We ran MS1 on Ga3AlN2P2 (Cmm2) and found that its volume is 15.5 Å³ per atom. We ran HSE06+D3(BJ) on SrMnAs (P4/nmm) (remark: not the ground state; doubtful: it relaxed to a cell whose proportions differ from the given one's by over 8%) and found that its volume is 22.7 Å³ per atom. We ran HSE on AlNiCu4 (P4/mmm) and found that its volume is 12.1 Å³ per atom. When magnesium metasilicate post-perovskite (+2% uniaxial strain along [010]) is calculated with r2SCAN+D4, the volume is 8.2 Å³ per atom. As measured, unstrained MgSiO3 (Pbca) has a volume of 10.42 Å³/atom (diffraction). When ordered Cd0.125Hg0.125Zn0.75Te (P3m1) is calculated with Stillinger-Weber (force field), the volume is 29.7 Å³ per atom. We ran r²SCAN on tetragonal zinc diphosphide (+2% biaxial strain in the (001) plane) and found that its volume is 20.2 Å³ per atom. Experiment gives unstrained ZnP2 (P43212) a volume of 19.82 Å³/atom (diffraction). When Pt2Nb (Immm) (+2% uniaxial strain along [010]) is calculated with r2SCAN+SOC, the volume is 15.9 Å³ per atom. In experiments on unstrained Pt2Nb (Immm), the volume is 15.60 Å³/atom (diffraction). We ran GGA-PBEsol on ordered Sc0.25Ga0.5Al0.25N (I-4) and found that its volume is 11.8 Å³ per atom.